DFT results

WSn3Se3Te5 (P3m1) by DFT (PBE) (remark: doubtful: it includes the strain energy of another functional's geometry) => formation energy from the elements 0.01 eV per atom
In4Se3S (P3m1) by DFT-LDA => formation energy from the elements -0.54 eV per atom
AgAlMo2O8 (P2) by PW91 (remark: doubtful: it includes the strain energy of another functional's geometry) => formation energy from the elements -1.90 eV per atom
Lu3ZrN4 (Pm-3m) by r2SCAN meta-GGA (remark: doubtful) => formation energy from the elements -2.07 eV per atom
L12 Fe3Ga (Pm-3m), spins ferromagnetic by DFT (PBEsol) => formation energy from the elements -0.13 eV per atom
CoBiSbTe4, sheet by DFT (PBEsol) => formation energy from the elements -0.02 eV per atom
tetragonal ordered In0.75Ga0.25Sb0.5As0.5 (P-4m2, #115) by PET-OMAD-S (machine-learned potential) => formation energy from the elements -0.13 eV per atom
orthorhombic HfWO4 (hafnium tungsten oxide) (Cmmm, #65) by DFT (PBEsol) => formation energy from the elements -2.60 eV per atom
CoAg (Cmmm) by PET-OMat-S (machine-learned potential) => formation energy from the elements 0.47 eV per atom
Ta2MoVC4 (R-3m) by PET-OMAD-S (machine-learned potential) => formation energy from the elements -0.44 eV per atom
rhombohedral CuInF4 (copper indium fluoride) (R-3m, #166) by revTPSS (remark: doubtful: it includes the strain energy of another functional's geometry) => formation energy from the elements -1.80 eV per atom
rhombohedral ordered LiTa0.5Nb0.5Se3 (R3, #146) by DFT (PBE) => formation energy from the elements -0.76 eV per atom
orthorhombic intermetallic TaZn2 (Cmmm, #65) by MACE-MPA-0 (machine-learned potential) => formation energy from the elements -0.01 eV per atom
hexagonal Na6NP (P-6m2, #187) by PET-MAD-S 1.6 (machine-learned potential) => formation energy from the elements -0.08 eV per atom
orthorhombic AlBNAs (Pmm2, #25) by LAK (remark: doubtful: it includes the strain energy of another functional's geometry) => formation energy from the elements -0.18 eV per atom
tetragonal intermetallic Nb2CrFe (P4/mmm, #123) by SevenNet-0 (machine-learned potential) => formation energy from the elements -0.10 eV per atom
Re4Se3Te5 (Pm) by rev-vdW-DF2 => formation energy from the elements 0.05 eV per atom
orthorhombic Zr2TiVSi4 (zirconium titanium vanadium silicide) (Pmm2, #25) by optB88-vdW (remark: doubtful: it includes the strain energy of another functional's geometry) => formation energy from the elements -0.44 eV per atom
monoclinic CdMnTe2 (cadmium manganese telluride) (Cm, #8) by SCAN (remark: doubtful: it includes the strain energy of another functional's geometry) => formation energy from the elements -0.48 eV per atom
orthorhombic ordered Hf0.25Zr0.5Ti0.25N (Cccm, #66) by BLYP => formation energy from the elements -1.89 eV per atom
tetragonal intermetallic MnFePtPd (P4mm, #99) by DFT (PBEsol) => formation energy from the elements -0.09 eV per atom
tetragonal Mg2TiCrO6 (magnesium titanium chromium oxide) (P4/mmm, #123) by DFT (PBE) => formation energy from the elements -2.17 eV per atom
orthorhombic PdPtGeSi (Pmn21, #31) by rSCAN (remark: doubtful: it includes the strain energy of another functional's geometry) => formation energy from the elements -0.50 eV per atom
monoclinic AlB5N5P (Cm, #8) by PET-MAD-S 1.6+D3(BJ) (machine-learned potential) => formation energy from the elements -1.03 eV per atom
SiS2 (P63/mmc) by PBE+D3(BJ) => formation energy from the elements -0.26 eV per atom; vs experiment: SiS2 (Ibam): formation enthalpy -250 kJ/mol (298 K, thermochemical tables)
trigonal ordered AlSe0.25S0.75 (P3m1, #156) by PET-OMat-S+D3(BJ) (machine-learned potential) => formation energy from the elements -0.84 eV per atom
orthorhombic WPtSi (tungsten platinum silicide) (Amm2, #38) by SevenNet-l3i5 (machine-learned potential) (remark: doubtful: it relaxed to a cell whose proportions differ from the given one's by over 8%) => formation energy from the elements -0.08 eV per atom
tetragonal ordered PbS0.2Te0.8 (I4/mmm, #139) by PET-MAD-S 1.6 (machine-learned potential) => formation energy from the elements -0.53 eV per atom
YRuB (P-62m) by DFT (PBE) (remark: doubtful: it includes the strain energy of another functional's geometry) => formation energy from the elements -0.23 eV per atom
orthorhombic K2AgTaS4 (potassium silver tantalum sulfide) (Fddd, #70) by r2SCAN meta-GGA => formation energy from the elements -1.21 eV per atom
hexagonal LiC12 (lithium carbide) (P6/mmm, #191) by DFT-LDA => formation energy from the elements -0.02 eV per atom
tetragonal CsAgPb2Br6 (cesium silver lead bromide) (P4/mmm, #123) by DFT (PBEsol) => formation energy from the elements -0.85 eV per atom